According to rVV10+SOC, ThAu [Cmcm] (+1% biaxial strain in the (001) plane) has a density of electronic states g(E) within roughly 0.2 eV on either side of the Fermi level of 1.097 states/eV per atom and an average band velocity magnitude at E_F of 2.988 10⁵ m/s.

At the LDA level, Zr2Nb3C2N3 [R3m] (+2% biaxial strain in the (11-20) plane) shows a density of electronic states g(E) within roughly 0.2 eV on either side of the Fermi level of 0.362 states/eV per atom.

According to rSCAN, rhombohedral Bi [R-3m] has a density of electronic states g(E) within roughly 0.2 eV on either side of the Fermi level of 0.078 states/eV per atom.

According to LDA, 2H-tantalum(IV) sulfide [P6₃/mmc] has a density of electronic states g(E) within roughly 0.2 eV on either side of the Fermi level of 0.754 states/eV per atom.

At the r2SCAN level, WCeBa₂S₆ [P4/mmm] (remark: doubtful) shows a density of electronic states g(E) within roughly 0.2 eV on either side of the Fermi level of 0.468 states/eV per atom.

According to AM05, a 2D sheet of titanium diselenide (TiSe₂) has a density of electronic states g(E) within roughly 0.2 eV on either side of the Fermi level of 0.274 states/eV per atom.

According to PBEsol, NiFe₂ [P3̄m1] has a density of electronic states g(E) within roughly 0.2 eV on either side of the Fermi level of 1.063 states/eV per atom, an average band velocity magnitude at E_F of 2.814 10⁵ m/s, a spin polarization ratio near the Fermi energy of -34.43 %, a maximum local spin moment of 2.444 μB and a total-energy difference E − E_Cmme of 42.13 meV atom⁻¹.

At the GFN1-xTB (tight binding) level, NbWS4 [Cm] shows a density of electronic states g(E) within roughly 0.2 eV on either side of the Fermi level of 0.720 states/eV per atom.

According to RPBE, GaInNSb [P3m1] has a density of electronic states g(E) within roughly 0.2 eV on either side of the Fermi level of 0.191 states/eV per atom.

According to LDA, RuCu2Al6 [I4/mmm] (at 4.5 GPa) has a density of electronic states g(E) within roughly 0.2 eV on either side of the Fermi level of 0.407 states/eV per atom.

At the LDA level, Sn₂Co₂CuAg₃ [Amm2] (under uniaxial strain of +3% in the [100] direction) shows a density of electronic states g(E) within roughly 0.2 eV on either side of the Fermi level of 0.855 states/eV per atom, a spin polarization ratio near the Fermi energy of -50.31 % and a maximum local spin moment of 1.057 μB.

According to WC, PbLi₂NAs [P4/mmm] ((001)-plane biaxial strain: +1%, cell clamped out of plane) has a density of electronic states g(E) within roughly 0.2 eV on either side of the Fermi level of 0.601 states/eV per atom.

At the RPBE level, CsCl-type RuAl shows a density of electronic states g(E) within roughly 0.2 eV on either side of the Fermi level of 0.841 states/eV per atom and an average band velocity magnitude at E_F of 5.296 10⁵ m/s.

According to TPSS, TiTaSi2 [Pmm2] has a density of electronic states g(E) within roughly 0.2 eV on either side of the Fermi level of 0.537 states/eV per atom.

According to PBE+SOC, bct tin [I4/mmm] has a density of electronic states g(E) within roughly 0.2 eV on either side of the Fermi level of 0.524 states/eV per atom and an average band velocity magnitude at E_F of 15.05 10⁵ m/s.

According to PBE, GaRu₂EuAs [I4mm] (-0.75% isotropic strain within the (001) plane) (remark: doubtful) has a density of electronic states g(E) within roughly 0.2 eV on either side of the Fermi level of 1.226 states/eV per atom and a spin polarization ratio near the Fermi energy of 51.61 %.

According to PBEsol, Pt5RuGe2Si [Pm] (+2% biaxial strain in the (100) plane, other dimensions held) has a density of electronic states g(E) within roughly 0.2 eV on either side of the Fermi level of 0.522 states/eV per atom.

At the PBEsol level, TaNb₂TiC₄ [P2/m] shows a density of electronic states g(E) within roughly 0.2 eV on either side of the Fermi level of 0.340 states/eV per atom, a G_VRH of 218.0 GPa, an E_Hill of 530.9 GPa, a Hill-averaged Poisson ratio of 0.218, a v_L (polycrystal) of 8.216 km/s and a v_t (polycrystal) of 4.936 km/s.

At the PW91 level, fcc tantalum metal shows a density of electronic states g(E) within roughly 0.2 eV on either side of the Fermi level of 1.238 states/eV per atom and an average band velocity magnitude at E_F of 5.512 10⁵ m/s.

At the LDA level, SnCuNi [P3m1] shows a density of electronic states g(E) within roughly 0.2 eV on either side of the Fermi level of 0.558 states/eV per atom.

According to LDA, beta-tin germanium has a density of electronic states g(E) within roughly 0.2 eV on either side of the Fermi level of 0.385 states/eV per atom, an average band velocity magnitude at E_F of 14.02 10⁵ m/s and a total-energy difference E − E_P63/mmc of 172.8 meV atom⁻¹.

At the rev-vdW-DF2 level, iron(II) selenide (FeSe) [P6₃mc] shows a density of electronic states g(E) within roughly 0.2 eV on either side of the Fermi level of 0.791 states/eV per atom, an average band velocity magnitude at E_F of 2.651 10⁵ m/s, a spin polarization ratio near the Fermi energy of -24.80 %, a maximum local spin moment of 1.301 μB, an orientationally averaged unscreened plasma frequency of 3.402 eV and a free-carrier plasma energy in the ab plane of 3.690 eV. When FeSe (P4/nmm) is measured, the plasma energy is 1.36 eV (film, in the basal plane, 300 K, infrared conductivity) and the plasma energy is 1.36 eV (roughly, in the basal plane, from two Drude terms together, at 8 and 300 K, by infrared and optical reflectance, on a film).

At the PBE+D3(BJ) level, TaMoS4 [P-6m2] (-2% biaxial strain in the (0001) plane) shows a density of electronic states g(E) within roughly 0.2 eV on either side of the Fermi level of 0.386 states/eV per atom, a strain energy of 13.46 meV atom⁻¹ and an average of the two in-plane principal stresses (tension taken as positive) of -5.854 GPa.

According to LDA, MoIrCoNi [Pmmm] has a density of electronic states g(E) within roughly 0.2 eV on either side of the Fermi level of 1.065 states/eV per atom and an average band velocity magnitude at E_F of 2.448 10⁵ m/s.

According to PBEsol, δ2-molybdenum mononitride has a density of electronic states g(E) within roughly 0.2 eV on either side of the Fermi level of 0.465 states/eV per atom and an average band velocity magnitude at E_F of 7.106 10⁵ m/s.

According to SCAN, Pb2Ge2Se3Te3 [Cm] has a density of electronic states g(E) within roughly 0.2 eV on either side of the Fermi level of 0.442 states/eV per atom.

At the PW91 level, Si₄GeC₃ [P4̄3m] (under uniaxial strain of +1% in the [111] direction) (remark: doubtful) shows a density of electronic states g(E) within roughly 0.2 eV on either side of the Fermi level of 0.103 states/eV per atom.

According to revPBE, WHfTe₈ [P422] (-1.5% isotropic strain within the (001) plane) has a density of electronic states g(E) within roughly 0.2 eV on either side of the Fermi level of 0.287 states/eV per atom.

According to PBE, silver antimony selenide (AgSbSe₂) [P4/mmm] (under uniaxial strain of +0.75% in the [110] direction) has a density of electronic states g(E) within roughly 0.2 eV on either side of the Fermi level of 0.283 states/eV per atom and an average band velocity magnitude at E_F of 4.192 10⁵ m/s.

According to LDA, CrCuK₄S₄ [I222] (+2% isotropic strain within the (001) plane) has a density of electronic states g(E) within roughly 0.2 eV on either side of the Fermi level of 0.517 states/eV per atom, a spin polarization ratio near the Fermi energy of 100 %, a maximum local spin moment of 2.980 μB, a strain energy of 3.381 meV atom⁻¹ and an average of the two in-plane principal stresses (tension taken as positive) of 0.993 GPa.

According to PBE, NiIrSi₂ [Pmm2] (+1% isotropic strain within the (001) plane) has a density of electronic states g(E) within roughly 0.2 eV on either side of the Fermi level of 0.292 states/eV per atom and an average band velocity magnitude at E_F of 5.348 10⁵ m/s.

According to RPBE, MnRh2Lu [Fm-3m] has a density of electronic states g(E) within roughly 0.2 eV on either side of the Fermi level of 0.453 states/eV per atom, an average band velocity magnitude at E_F of 3.253 10⁵ m/s, a spin polarization ratio near the Fermi energy of 43.20 % and a maximum local spin moment of 3.760 μB.